First-principles data

bertrandite (Be₄Si₂O₉H₂) by r2SCAN+rVV10 -> formation energy per atom -2.71 eV atom⁻¹
Cu₂Tl₃Br₅ (No. 155) by r2SCAN+rVV10 -> crystal density 6.78 g/cm³, energy relative to competing phases 60 meV atom⁻¹, E_coh 2.93 eV atom⁻¹
InNi₆Ta (No. 123) by DFT-r2SCAN -> compression modulus 204 GPa
Ta₆K₄O₁₇ (No. 65) by DFT-r2SCAN -> formation energy per atom -2.95 eV atom⁻¹
Os₂GdSi₂ (No. 139) by DFT-r2SCAN -> largest atomic magnetic moment 7.09 Bohr magnetons, magnetisation μ0M 1.00 T, abs((N_↑ − N_↓)/(N_↑ + N_↓)) at EF 14 %, energy advantage of parallel spin alignment over the best alternative arrangement 6 meV per magnetic atom
Ba₂RaSb₂ (No. 62) by DFT-HSE06 -> calculated energy band gap 1.00 eV
Nb₂TaTl₂S₆ (No. 155) by rev-vdW-DF2 -> formation energy per atom -1.06 eV atom⁻¹
Fe8Al (R-3) by DFT-r2SCAN -> largest atomic magnetic moment 2.76 Bohr magnetons, magnetisation μ0M 2.20 T, abs((N_↑ − N_↓)/(N_↑ + N_↓)) at EF 34 %, energy advantage of parallel spin alignment over the best alternative arrangement 253 meV per magnetic atom
Ga₃Pd₂La (No. 191) by DFT-r2SCAN -> formation energy per atom -0.79 eV atom⁻¹
Nb₃Ba₂RbO₁₀ (No. 1) by DFT-HSE06 -> calculated energy band gap 3.33 eV
AmCrBa₂O₆ (No. 225) by r2SCAN+U -> crystal density 7.82 g/cm³
Ir₃Mo (No. 194), compare: elements by BEEF-vdW -> E_f (BEEF-vdW) -0.335 eV atom⁻¹, BEEF-vdW ensemble standard deviation of the formation energy 0.045 eV atom⁻¹
LuLaSrO₄ (No. 26) by r2SCAN+rVV10 -> formation energy per atom -3.60 eV atom⁻¹
Be₂Gd₂O₅ (No. 9) by DFT-PBE -> crystal density 7.08 g/cm³, energy relative to competing phases 74 meV atom⁻¹, E_coh 6.45 eV atom⁻¹
EuNaSe₂ (No. 166) by DFT-r2SCAN -> formation energy per atom -1.70 eV atom⁻¹
V₃O₂ (No. 129) by DFT-r2SCAN -> crystal density 5.89 g/cm³, E_coh 5.71 eV atom⁻¹
RbSbF₆ (No. 148) by DFT-PBE -> mean atomic volume 18.5 Å³ per atom
SnEuSr₂S₄ (No. 10) by DFT-r2SCAN -> largest atomic magnetic moment 6.82 Bohr magnetons, magnetisation μ0M 0.38 T, energy advantage of parallel spin alignment over the best alternative arrangement 0.0 meV per magnetic atom
ZnBaF₄ (No. 121) by DFT-HSE06 -> formation energy per atom -3.21 eV atom⁻¹
ScMoO₇I (No. 2) by r2SCAN+D4 -> crystal density 4.20 g/cm³, energy relative to competing phases 32 meV atom⁻¹
VGaF₄ (No. 12) by DFT-r2SCAN -> formation energy per atom -2.69 eV atom⁻¹
EuLaO₃ (No. 156) by DFT-r2SCAN -> formation energy per atom -3.38 eV atom⁻¹
AlCu₃S₄ (No. 156) by r2SCAN+rVV10 -> net magnetization 0.00 Bohr magnetons per atom
MoCrO₄ (No. 109) by DFT-r2SCAN -> net magnetization 0.67 Bohr magnetons per atom
NbN (F-43m) by DFT-r2SCAN -> mean atomic volume 11.7 Å³ per atom; vs observed: NbN (Fm-3m): volume = 10.47 Å³/atom (diffraction)
Ta2FeB2 (P4/mbm) by DFT-PBE -> compression modulus 265 GPa
SiOS (No. 19) by DFT-HSE06 -> calculated direct gap Eg^dir 5.70 eV
AlNiHf (No. 189) by DFT-r2SCAN -> shear modulus of elasticity 84.4 GPa, E-modulus 215 GPa
IrMoTi₆ (No. 59) by DFT-r2SCAN -> calculated energy band gap 0.00 eV
CoNaGeO₄ (No. 10) by DFT-r2SCAN -> shear modulus of elasticity 60 GPa, E-modulus 151 GPa
Ag3FeCl6 (P-31c) by r2SCAN+rVV10 -> net magnetization 0.00 Bohr magnetons per atom
MoF₃ (No. 65), bands: r2scan by DFT-r2SCAN -> W (frontier d-orbital bandwidth) 1.74 eV, largest hopping integral in the frontier d bands 0.238 eV, spread of the on-site energies of the frontier d orbitals 0.05 eV